Simulation summary

NaNi6In13 (space group I-4m2)
functional: r2SCAN meta-GGA
calculated bandgap: 0.00 eV

Cs4Na3CaSbTe3 (space group P4/nmm)
functional: HSE06 hybrid DFT
calculated bandgap: 2.36 eV

Y3NiAl3TiO12 (space group Ia-3)
functional: HSE06 hybrid DFT
calculated bandgap: 4.09 eV

Sr5O4(O2) (space group C2/m)
functional: HSEsol
calculated bandgap: 4.64 eV

BeGaAl2GeN5 (space group Cmc21)
functional: HSE06 hybrid DFT
calculated bandgap: 4.50 eV

Nd2O3 (space group P-3m1)
functional: HSE06 hybrid DFT
remark: 4f levels left out
calculated bandgap: 5.27 eV
expt.: band gap 4.7 eV

Ba2Cu2ThS5 (space group C2/m)
functional: an optimally tuned hybrid with spin-orbit coupling
calculated bandgap: 2.18 eV
expt.: band gap 1.86 eV (single crystal, single-crystal optical measurement)

Cs3KLi2(PO4)2 (space group P21/m)
functional: HSE06 hybrid DFT
calculated bandgap: 5.82 eV

NaPb14GdTe24 (space group P1)
functional: r2SCANh
calculated bandgap: 1.00 eV

CaTi2O4 (space group Cmcm)
functional: r2SCAN+U
calculated bandgap: 1.26 eV

TlBi7In3IrTa4O28 (space group P1)
functional: HSE06 hybrid DFT
calculated bandgap: 1.53 eV

ZnV2O6 (space group C2/m)
functional: DD-RSH-CAM with spin-orbit coupling
calculated bandgap: 5.09 eV
expt.: ZnV2O6 (C2): optical gap 2.09 eV (from a Tauc plot for an indirect gap, at an unstated temperature, by diffuse reflectance, on a powder)

Zr2Ta2C3 (space group R-3m)
functional: r2SCAN meta-GGA
calculated bandgap: 0.00 eV

Ca11CdW2O12F12 (space group P1)
functional: HSE06 hybrid DFT
calculated bandgap: 4.87 eV

Mg13GaTe7Se7 (space group R3)
functional: HSEsol
calculated bandgap: 1.08 eV

NaBiS2 (space group C2/c)
functional: HSE06 with spin-orbit coupling
calculated bandgap: 0.71 eV
expt.: NaBiS2 (alloy, Fm-3m): band gap 1.4 eV (nanostructure, optical absorption)

Ca4Ga2As2Te3 (space group R-3m)
functional: HSE06 hybrid DFT
calculated bandgap: 0.37 eV

LiBiMg7Sn3O16 (space group P1)
functional: HSE06 hybrid DFT
calculated bandgap: 3.31 eV

La2Ti3O9 (space group I4/mcm)
functional: DD-r2SCANH with spin-orbit coupling
calculated bandgap: 4.35 eV

Li3SbAs2O9 (space group P-3)
functional: DD-r2SCANH with spin-orbit coupling
calculated bandgap: 6.74 eV

Pm2Zr2O7 (space group P21)
functional: r2SCAN meta-GGA
remark: 4f levels left out
calculated bandgap: 4.45 eV

Ag12Hg6PdGe5S24 (space group P1)
functional: r2SCANh
calculated bandgap: 0.49 eV

MoTeSe (space group P321)
functional: HSE06 hybrid DFT
calculated bandgap: 1.20 eV

Cs2Rb6K6Si4Te3F24 (space group R-3m)
functional: HSE06 hybrid DFT
calculated bandgap: 3.05 eV